DFT results

According to PBE0@PBE, the GeSiO4 (001) surface (P21, #4) (14.3 Å thick film) has a theoretical band gap of 5.28 eV.

According to HSE06@PBE, Zn4Se2TeS (I-42m) has a theoretical band gap of 2.28 eV.

At the PBE level, In2Ga3As5 (R3m, #160) shows a theoretical band gap of 0.00 eV. Experiment gives Ga0.6In0.4As (alloy, F-43m) a band gap of 0.9 eV (polycrystal, direct, n-type, extrapolated to 0 K, optical absorption).

According to PBE, antiperovskite Ca3NBi (Pm-3m, #221) has a theoretical band gap of 0.39 eV.

At the HSE06@PBE level, InGa4P5 (Cm, #8) shows a theoretical band gap of 2.19 eV.

According to PBE, the (110) surface of zinc-blende AlP (F-43m) (3.9 Å film) has a theoretical band gap of 2.29 eV. Experiment gives bulk AlP (F-43m) a band gap of 2.45 eV (300 K).

At the r2SCAN+rVV10 level, NiMg (Pm-3m, #221) shows a theoretical band gap of 0.00 eV.

According to PBEsol, the monoclinic KO3Cl (010) surface (P21/m, #11) (16.8 Å thick film) has a theoretical band gap of 5.13 eV. Experiment gives bulk KO3Cl (P21/m) a band gap of 8.0 eV (reflection and photoemission yield spectra).

According to HSE06+D3(BJ), the TlAlPAs (010) surface (Pm, #6) (14.6 Å thick film) has a theoretical band gap of 1.30 eV.

At the PBE level, the SnGeO4 (010) surface (Pmn21, #31) (9.3 Å thick film) shows a theoretical band gap of 1.46 eV.

According to PBEsol, the NbAs2 (100) surface (C2/m, #12) (8.1 Å thick film) has a theoretical band gap of 0.00 eV. Experiment gives bulk NbAs2 (C2/m) a band gap of 0 eV (a metal, no gap).

At the HSE06@PBE level, the rutile SnO2 (001) surface (4.8 Å thick film) shows a theoretical band gap of 2.01 eV. In the lab, bulk SnO2 (P42/mnm) shows a band gap of 3.5 eV (approximate).

According to HSE03, an isolated sheet of SnGeS2Se2 (P2/m, #10) (1 ML) has a theoretical band gap of 0.75 eV.

According to PBE, Ba2ZrSnO6 (P4/mmm, #123) has a theoretical band gap of 2.41 eV. As measured, BaZr0.5Sn0.5O3 (alloy, Pm-3m) has a band gap of 4.2 eV (UV-vis diffuse reflectance at room temperature).

At the HSE06 level, InGaN2 (Pmn21, #31) shows a theoretical band gap of 1.39 eV. As measured, In0.5Ga0.5N (alloy, wurtzite, P63mc) has a band gap of 1.75 eV (film, 295 K, optical absorption).

According to revPBE, the InGaP2 (11-20) surface (P3m1, #156) (6.1 Å thick film) has a theoretical band gap of 1.19 eV. Measurements on InGaP2 (phase not stated) find a band gap of 1.83 eV (p-type).

At the HSE06+D3(BJ) level, an isolated sheet of InTe (P-6m2, #187) (3L) shows a theoretical band gap of 1.29 eV. Experiment gives InTe (P63/mmc) a band gap of 1.8 eV (film, 2 layers, scanning tunnelling spectroscopy).

According to r²SCAN, La2Ni2Ga3Al (Cmmm, #65) has a theoretical band gap of 0.00 eV.

At the HSE06 level, the AgCuS (010) surface (Cmcm, #63) (13.5 Å thick film) shows a theoretical band gap of 1.14 eV. In the lab, bulk AgCuS (room-temperature orthorhombic (beta), Cmc21) shows a band gap of 0.9 eV (optical diffuse reflectance).

According to r²SCAN, TaTiSi2 (Cmmm, #65) has a theoretical band gap of 0.00 eV.

At the HSE06 level, the (11-20) surface of Al5PAs4 (R3m) (4.0 Å film) shows a theoretical band gap of 2.71 eV.

At the HSE06 level, monoclinic Sr2ZnWO6 shows a theoretical band gap of 4.33 eV.

At the WC level, the InGa2As3 (11-20) surface (P3m1, #156) (6.3 Å thick film) shows a theoretical band gap of 0.44 eV.

According to RPBE, WMoO6 (P4mm, #99) has a theoretical band gap of 0.19 eV.